Simulation summary

compound  space group  system  observed  method  volume per atom [Å³ per atom]
As1 N4 Sc2 Ta1  P6̄m2, hexagonal  -  -  GGA-PBE  11.4
wurtzite ZnTe  -  at 6 GPa  ZnTe (P63mc) at ambient pressure: volume = 27.59 Å³/atom (diffraction)  WC  25.6
rutile-type ZrO<sub>2</sub>  P4<sub>2</sub>/mnm, no. 136  +2.4% biaxial strain in the (001) plane  unstrained ZrO2 (P21/c): volume = 11.72 Å³/atom (diffraction)  PET-MAD-S 1.6 (machine-learned potential)  13.3
cubic AlLaO<sub>3</sub>  Pm-3m, no. 221  -  volume = 11.08 Å³/atom (diffraction)  r²SCAN  10.9
monoclinic W<sub>3</sub>Nb<sub>2</sub>  C2/m, no. 12  -  -  PET-MAD-S 1.6 (machine-learned potential)  16.7
trigonal Mg<sub>6</sub>S<sub>5</sub>Se  P3m1, no. 156  -  -  PET-MAD-S 1.6 (machine-learned potential)  23.3
NiZr  Pm-3m  -  NiZr (Cmcm): volume = 16.65 Å³/atom (diffraction)  GGA-PBEsol  15.9
cubic Cs<sub>2</sub>RbCrF<sub>6</sub>  Fm-3m, no. 225  -  -  PBE+U  20.5
orthorhombic LaTiNO<sub>2</sub>  I2<sub>1</sub>2<sub>1</sub>2<sub>1</sub>, no. 24  -  -  GGA-PBE  12.5
rhombohedral Ga<sub>7</sub>Sb<sub>2</sub>As<sub>5</sub>  R3m, no. 160  -  -  SevenNet-l3i5 (machine-learned potential)  25.3
cubic MnCo<sub>2</sub>Ge  Fm-3m, no. 225  -  -  GGA-PBE  11.8
tetragonal BaCa<sub>2</sub>PbO  P4/mmm, no. 123  -  -  GGA-PBE  27.2